r²SCAN run on orthorhombic TiRhP (titanium rhodium phosphide) in #62 finished: volume = 14 Å³ per atom
r2SCAN+rVV10 run on tetragonal ZnLiPS4 in #82 finished: density-of-states mass of the electrons = 1.32 mₑ, electron mass in the lightest direction = 0.74 mₑ, electron mass in the heaviest direction = 1.74 mₑ, electrons' distance to the next band at their edge = 1.15 eV, density-of-states mass of the holes = 1.73 mₑ, hole mass in the lightest direction = 1.02 mₑ
r2SCAN+rVV10 run on triclinic Ga4P4Se3S13 in #1 finished: mean mass of the heavier carrier = 1.27 mₑ, ratio of the heavier carrier's mean mass to the lighter one's = 1.00
r2SCAN, from the optical spectrum run on cubic intermetallic Pd2TlIn in #225 finished: plasma energy of the free electrons = 6.94 eV
r2SCAN+D4 run on HfTiS4 in P-3m1 finished: density = 4.63 g/cm³, energy above competing phases = 24 meV/atom
r2SCAN+rVV10 run on hexagonal HgAsO3 in #193 finished: formation energy = -1.1 eV per atom
r²SCAN run on tetragonal AgZnVO4 (silver zinc vanadium oxide) in #82 finished: formation energy = -1.8 eV per atom
r2SCAN+rVV10 run on orthorhombic K2NiS2 (potassium nickel sulfide) in #71 finished: magnetic moment = 0.0 μB per atom
r2SCAN+rVV10 run on monoclinic Ti3O5 (titanium oxide) in #12 finished: density = 4.15 g/cm³, cohesive energy = 6.84 eV/atom, states at Fermi level = 0.431 per eV per atom; vs expt.: Ti3O5 (monoclinic, C2/m): density = 4.24 g/cm³ (X-ray density), cohesive energy = 6.5978 eV per atom (0 K)
r²SCAN run on cubic intermetallic LiRuGa2 in #225 finished: volume = 14 Å³ per atom; vs expt.: volume = 14.03 Å³/atom (diffraction)
r²SCAN run on BeSe in Fm-3m finished: formation energy = -0.3 eV per atom
r²SCAN run on AlVO4 in Imma finished: magnetic moment = 0.0 μB per atom
r2SCAN+rVV10 run on orthorhombic ordered Rb0.5K0.5Te in #26 finished: volume = 37 Å³ per atom
r²SCAN run on D022 Al3Nb finished: formation energy = -0.5 eV per atom
optB86b-vdW run on monoclinic MoOBr2 in #12 finished: calculated band gap = 0.0 eV
r²SCAN run on rhombohedral ThMgH6 (thorium magnesium hydride) in #166 finished: density = 5.69 g/cm³, energy above competing phases = 34 meV/atom, cohesive energy = 3.11 eV/atom